r2SCAN meta-GGA run on intermetallic Au5Tl (#65) (remark: without LO-TO splitting) finished: highest zone-center phonon = 120 cm⁻¹
DFT (PBEsol) run on intermetallic CaScRh2 (#123), in the CaYRh2 lattice (remark: doubtful) finished: density of states within about 0.2 eV of the Fermi level = 0.446 states/eV per atom, mean Fermi velocity = 5.578 10⁵ m/s
HSE12 run on intermetallic Ba2Ag3Ga (#25) finished: volume = 30 Å³ per atom
PBE0 run on BMg3N3 (#123), +2.4% [110]/[001] shear strain finished: computed smallest direct gap = 2.237 eV
DFT (PBEsol) run on Hf2GaC (hafnium gallium carbide) (#194) finished: volume = 16 Å³ per atom
HISS+SOC run on intermetallic PtAu3 (#12), -2.4% equibiaxial strain in (001) finished: volume = 17 Å³ per atom
LDA+SOC run on RhAu3 (Pm-3m) finished: density of states within about 0.4 eV of the Fermi level = 1.058 states/eV per atom
r2SCAN meta-GGA run on MgK2ZnH6 (magnesium potassium zinc hydride) (#225) finished: formation energy = -0.2 eV per atom
DFT (PBEsol) run on intermetallic Ti2TaSn (#40) (remark: doubtful) finished: electron-phonon coupling constant λ = 1.357, electrons' mean free path at 300 K = 0.798 nm
M06-SX run on ScGaAlN3 (scandium gallium aluminum nitride) (#156), uniaxial strain ε = -1% along [1-100] finished: computed band gap = 2.8 eV
PET-OMAD-S+D3(BJ) (machine-learned potential) run on ordered InSe0.25S0.75 (#8), +1% equibiaxial strain in (100) finished: volume = 26 Å³ per atom
r2SCAN meta-GGA run on MgAl2Se4 (magnesium aluminum selenide) (#121) finished: computed smallest direct gap = 2.783 eV
DFT (PBEsol) run on I2LiO4Sb3 (#38) (remark: doubtful: two programs disagree under PBEsol) finished: hole mass (harmonic mean over directions) = 0.641 m_e
DFT (PBEsol) run on Rb2AgNbO4 (rubidium silver niobium oxide) (#121), in the Rb2KNbO4 lattice (remark: without LO-TO splitting) finished: highest zone-center phonon = 768 cm⁻¹
r2SCANh run on Al4NP2As (Pm) finished: computed band gap = 0.7 eV
HSE06 hybrid DFT run on ScBiO3 (scandium bismuth oxide) (#9), -1.5% equibiaxial strain in (100) finished: computed smallest direct gap = 3.820 eV
DFT-LDA run on beta-Cu2HgI4 (I-42m), -1.5% uniaxial strain along [001] finished: volume = 31 Å³ per atom; vs experimental value: unstrained Cu2HgI4 (I-42m): volume 32.45 Å³/atom (diffraction)
r2SCAN meta-GGA run on PtAg3 (Pm-3m), at 4 GPa (remark: without LO-TO splitting) finished: highest zone-center phonon = 189 cm⁻¹
r2SCAN meta-GGA run on PtCu6Zn (P4/mmm) finished: resistivity from phonons at 300 K (in the basal plane) = 5.186 μΩ cm, resistivity from phonons at 300 K (along c) = 4.415 μΩ cm, electron-phonon coupling constant λ = 0.162, electrons' mean free path at 300 K = 23.60 nm
HSE06 hybrid DFT run on TiPtSi (titanium platinum silicide) (#216), +1% equibiaxial strain in (110) finished: computed band gap = 1.5 eV
DFT (PBEsol) run on intermetallic ScZrRhCu (#216) finished: density of states within about 0.2 eV of the Fermi level = 0.746 states/eV per atom, mean Fermi velocity = 3.925 10⁵ m/s
HSE06+D3(BJ) run on InS (R-3m), -2% biaxial strain in the (0001) plane finished: computed band gap = 2.0 eV; vs experimental value: unstrained InS (Pnnm): band gap 1.9 eV (single crystal, 300 K, optical measurements)
r2SCAN+rVV10 run on MnSc2O (manganese scandium oxide) (#160) finished: formation energy = -1.6 eV per atom
r2SCAN-L run on Fr2RhF5 (francium rhodium fluoride) (#123) finished: computed smallest direct gap = 0.521 eV
vdW-DF3-opt2 run on SnGeSe4 (Cmmm) finished: density of states within about 0.2 eV of the Fermi level = 0.499 states/eV per atom
r2SCAN meta-GGA run on intermetallic TaCoCu4 (#216) (remark: doubtful: a missing or small moment may come from starting with too little spin, or none) finished: lowest optical phonon at the zone centre (negative if imaginary) = 81.31 cm⁻¹
DFT (PBEsol) run on SrLaNaSSe2 (Cmcm) finished: lowest optical phonon at the zone centre (negative if imaginary) = 35.45 cm⁻¹, mean electronic relative permittivity = 6.243, long-wavelength refractive index (mean over directions) = 2.499
WC run on BCdLiO3 (#2) finished: computed smallest direct gap = 2.517 eV
r2SCAN+rVV10 run on ClO6PtRb (#149), uniaxial strain ε = -1% along [0001] finished: energy relative to the unstrained cell = 0.317 meV/atom, uniaxial stress, positive in tension = -0.716 GPa
DFT (PBEsol) run on C2SiV3 (#194), in the Ti3C2Si lattice finished: density of states within about 0.4 eV of the Fermi level = 0.841 states/eV per atom
MACE-MPA-0 (machine-learned potential) run on ordered Ga0.5In0.5S (#160) finished: elastic constant C11 = 61.54 GPa, elastic constant C12 = 70.76 GPa, elastic constant C13 = 13.13 GPa, elastic constant C33 = 36.32 GPa, elastic constant C44 = 7.90 GPa
r2SCAN0 run on inverse perovskite Ca3OSn, uniaxial strain ε = -4.5% along [111] finished: computed smallest direct gap = 1.165 eV, energy relative to the unstrained cell = 21.09 meV/atom, uniaxial stress, positive in tension = -6.557 GPa